Calculated properties

compound	symmetry	functional	remark	volume per atom [Å³ per atom]	experimental value
orthorhombic AgInAsCl	I212121, no. 24	SevenNet-0+D3(BJ) (machine-learned potential)	doubtful: it relaxed to a cell whose proportions differ from the given one's by over 8%	27.4	-
hunchunite (Au2Pb)	-	revPBE	-	22.9	volume = 20.75 Å³/atom (diffraction)